rhombohedral HfSi5C6 [R3], (0001) biaxial strain, ε = -3% | r2SCAN | average volume per atom: 11 Å3/atom
tetragonal K2Fr2OCl2 [I4/mmm] | HSE06 | average volume per atom: 35 Å3/atom
Ca4BiSeSI [I-4m2] | HISS+SOC | average volume per atom: 30 Å3/atom
PdNi8 [I4/mmm] | r2SCAN+rVV10 | average volume per atom: 11 Å3/atom
Sc4LiCu [Cmmm] | PBEsol | average volume per atom: 20 Å3/atom
triclinic W2PbSnS8 [P1] | rVV10 | average volume per atom: 23 Å3/atom
tetragonal ordered Mg0.25Cd0.25Zn0.5S [P-42m], (001) biaxial strain, ε = -1% | mBEEF | average volume per atom: 22 Å3/atom
orthorhombic SnBaO2 [Pmmn] | HSE06 | average volume per atom: 25 Å3/atom
Mg6GeO8 [Fm-3m], at 12 GPa | PBEsol | average volume per atom: 9 Å3/atom
tetragonal CuPtW [I4mm] | r2SCAN | average volume per atom: 14 Å3/atom
tetragonal MgTl2F4 [I4/mmm] | PBEsol | average volume per atom: 16 Å3/atom
delta′-NbN [P63/mmc], +0.8% uniaxial strain along [0001] | PBEsol | average volume per atom: 10 Å3/atom; vs experimental value: unstrained NbN (P63/mmc): volume = 10.55 Å³/atom (diffraction)
rhombohedral ordered Mg0.4Cd0.6S0.8Se0.2 [R3m], (10-10) biaxial strain, ε = +1.5% | HSE06 | average volume per atom: 25 Å3/atom
tetragonal ordered Sn0.5Ge0.25Si0.25 [I-42d] | GFN1-xTB (tight binding) | average volume per atom: 28 Å3/atom
monoclinic Pt5Zn [C2/m] | PET-MAD-S 1.6 (machine-learned potential) | average volume per atom: 15 Å3/atom
orthorhombic Pt2MgBaO6 [Amm2] | MACE-MPA-0 (machine-learned potential) | average volume per atom: 13 Å3/atom